First-principles data

Calculations on the (010) face of Hf₂RuPdBi₂ in I4̄2d, tetragonal (film 9.0 angstroms in thickness) with HSE06 yield an electron affinity of 3.80 eV.
With mBEEF, we obtain for HfTi₂TaS₂Te₅Se in Pm, monoclinic (remark: doubtful: it includes the strain energy of another functional's geometry) an energy of mixing from Hf3TaS2Te5Se and Ti3TaS2Te5Se in the Pm structure of -15.54 meV/atom.
Calculations on a neutral vacant Sr site (site 2 of 2) in Sr₃Ti₂SnO₉ in P3̄m1, trigonal (supercell size: 30 atoms, reference: pure elements) with PBEsol (remark: doubtful) yield a formation energy of 8.87 eV.
With r²SCAN+SOC, we obtain for the (001) face of ErTiGe in P4/nmm, tetragonal (film 7.6 angstroms in thickness) (remark: doubtful: it includes the strain energy of another functional's geometry) a surface energy of 0.66 J/m².
With SCAN, we obtain for the (110) face of Al₂GeTe in I4̄2d, tetragonal (film 10.5 angstroms in thickness) an ionization potential of 4.98 eV.
With SG4, we obtain for a two-dimensional structure of TaMoSe₄ an ionization potential of 5.28 eV.
With HSE06, we obtain for the (112̄0) face of Y₄N₃ in R3̄m, rhombohedral (film 8.6 angstroms in thickness) a work function of 2.86 eV.
With r²SCAN+D3(BJ), we obtain for the neutral Cd self-interstitial in ordered CdS₀.₂₅Se₀.₇₅ in Pm, monoclinic (supercell size: 32 atoms, reference: pure elements) a formation energy of 2.09 eV.
Calculations on a substitutional Zn impurity at the Ag site in CaAg₂In₅ in Immm, orthorhombic (substitution level 1/6) with r²SCAN yield a density of states within about 0.4 eV of the Fermi level of 0.294 states/eV per atom.
Calculations on the (001) face of Mg₈Rh₂Au in C2/m, monoclinic (film 6.2 angstroms in thickness) with HSE06 (remark: doubtful: it includes the strain energy of another functional's geometry) yield a surface energy of 1.11 J/m².
With MACE-MPA-0 (machine-learned potential), we obtain for a neutral vacant Ac site in AcOCl in P4/nmm, tetragonal (supercell size: 24 atoms, reference: pure elements) a formation energy of 12.35 eV.
Calculations on In₄Au₈Bi₃Sb in Fmm2, orthorhombic with PBEsol yield a volume of 23.4 Å³ per atom.
Calculations on the (110) surface of Ag2Cu3F8 in C2/m (10.2 Å film) with HSE06 yield an ionization potential of 7.95 eV.
With PBEsol, we obtain for a neutral Y-on-In antisite in YScInAl in P4mm (32-atom cell) a density of states within about 0.4 eV of the Fermi level of 0.734 states/eV per atom.
Calculations on NaLiMnI2Br2 in C2 with vdW-DF-C09 (remark: doubtful) yield a mean electron effective mass of 8.89 electron masses.
With LDA, we obtain for a substitutional W impurity at the Ge site in chalcopyrite ZnGeAs₂ (substitution level 1/10) (remark: doubtful) a calculated widest gap near the Fermi level of 0.316 eV. In experiments on undoped ZnGeAs2 (I-42d), the band gap is 1.15 eV.
With MS-B86bl, we obtain for a two-dimensional structure of ordered GaSe₀.₅S₀.₅ an electron affinity of 3.57 eV.
With r²SCAN, we obtain for the (110) face of Ti₂TaMn₃ in P4/mmm, tetragonal (film 4.2 angstroms in thickness) (remark: doubtful: a missing or small moment may come from starting with too little spin, or none) a density of states within about 0.2 eV of the Fermi level of 1.148 states/eV per atom.
With rSCAN, we obtain for a neutral vacant Sb site (site 1 of 2) in ordered AlP₀.₆₂₅Sb₀.₃₇₅ in Amm2, orthorhombic (calculated in a cell of 32 atoms) a net spin moment of the cell of 1 μB and a largest spin moment on one atom of 0.085 μB.
Calculations on a substitutional Cd impurity at the Cu site in PtNiCuAl₃ in P3m1, trigonal (substitution level 1/6) with r²SCAN yield a density of states within about 0.4 eV of the Fermi level of 0.260 states/eV per atom.
Calculations on CsRbK₄Br₆ in C2/m, monoclinic with EV93 yield a calculated band gap of 5.11 eV.
With PBEsol, we obtain for Li2TlAsSe4 in I-42m a hole mass (harmonic mean over directions) of 0.417 m_e, a shear modulus (Hill average) of 12.48 GPa, a Young's modulus (Hill average) of 32.45 GPa, an elastic constant C11 of 53.45 GPa, an elastic constant C12 of 30.07 GPa and an elastic constant C13 of 16.53 GPa.
With PBEsol, we obtain for Ag substituting for Pd in ScPdNi2 in P4/mmm (1 in 8) (remark: doubtful: the average over energy may be far from the value at the Fermi level itself, and can even change the other way) a spin polarisation near the Fermi level of -18.65 %.
Calculations on the (100) face of WCrB in Immm, orthorhombic (film 4.6 angstroms in thickness) with TASK yield a density of states within about 0.2 eV of the Fermi level of 0.930 states/eV per atom.
Calculations on neutral Sc on the Y site (site 2 of 3) in Y₅Sc₃As₈ in R3̄m, rhombohedral (supercell size: 32 atoms, reference: pure elements) with r²SCAN yield a formation energy of 0.41 eV.
With HSE06, we obtain for Fr₂LiInCl₆ in Fm3̄m, cubic a calculated widest gap near the Fermi level of 4.291 eV and a calculated gap between filled and empty levels of 4.291 eV.
Calculations on neutral Se on the Ti site (site 1 of 3) in ZrTi₃C₂Se₂ in P3m1, trigonal (calculated in a cell of 32 atoms) with HSE06 yield a calculated gap between filled and empty levels of 0.000 eV.
With PBEsol, we obtain for CdHg₃Se₂S₂ in Cmm2, orthorhombic a volume of 27.0 Å³ per atom.
Calculations on a substitutional Pd impurity at the Pt site in L12 Pt₃Ag (substitution level 1/24) with PET-OMat-S (machine-learned potential) yield a substitution energy of -0.13 eV.
With LDA, we obtain for Mg substituting for Sn in D019 Ti3Sn in P63/mmc (1 in 6) a substitution energy of 1.93 eV.
Calculations on the (001) face of Au₆Cu₅ in Immm, orthorhombic (film 17.8 angstroms in thickness) with r²SCAN yield a surface energy of 1.20 J/m².
With PBEsol, we obtain for neutral Ta on the Na site in NaSr₃TaO₆ in R3̄c, rhombohedral (calculated in a cell of 44 atoms) a net spin moment of the cell of 2 μB and a largest spin moment on one atom of 0.608 μB.